Tl3B3Se10 (P-1): theory against experiment

Volume: experiment: 24.92 Å³/atom (diffraction) | calculated: r²SCAN 26.23 Å³/atom